At the PBEsol level, calcium bromide chloride (P2/m, No. 10) (+1.2% (001) biaxial strain) shows a volume of 30 Å^3/atom.
According to SevenNet-0 (machine-learned potential), ScAl3O6 (R3, No. 146) has a volume of 9 Å^3/atom.
At the PET-OMAD-S (machine-learned potential) level, V2NbN3 (P-6, No. 174) (+2.25% (0001) biaxial strain) shows a volume of 10 Å^3/atom.
According to PBEsol, In3GaAs4 (P-43m) has a volume of 27 Å^3/atom.
According to LDA, cubic Laves phase ZrZn2 (pressurized to 7.5 GPa) has a volume of 15 Å^3/atom. In the lab, ZrZn2 (Fd-3m) at ambient pressure shows a volume of 16.86 Å³/atom (diffraction).
At the PBEsol level, IrPd2NiSi2 (P3m1, No. 156) shows a volume of 14 Å^3/atom.
According to PBE, wurtzite gallium arsenide has a volume of 24 Å^3/atom. Measurements on GaAs (F-43m) find a volume of 22.59 Å³/atom (diffraction).
At the PBEsol level, Mo9PtTiCu (P4mm, No. 99) shows a volume of 15 Å^3/atom.
At the rev-vdW-DF2 level, α-lead(II) oxide (P4/nmm, No. 129) shows a volume of 20 Å^3/atom. In experiments on PbO (P4/nmm), the volume is 19.64 Å³/atom (diffraction).
At the SevenNet-l3i5 (machine-learned potential) level, RuCo (Pm, No. 6) shows a volume of 12 Å^3/atom.
At the PBEsol level, In3Ga2As2Sb3 (Cm, No. 8) (-1.5% uniaxial strain parallel to [100]) shows a volume of 29 Å^3/atom.
At the MACE-MPA-0 (machine-learned potential) level, half-Heusler CoMnSb (F-43m, No. 216) shows a volume of 17 Å^3/atom.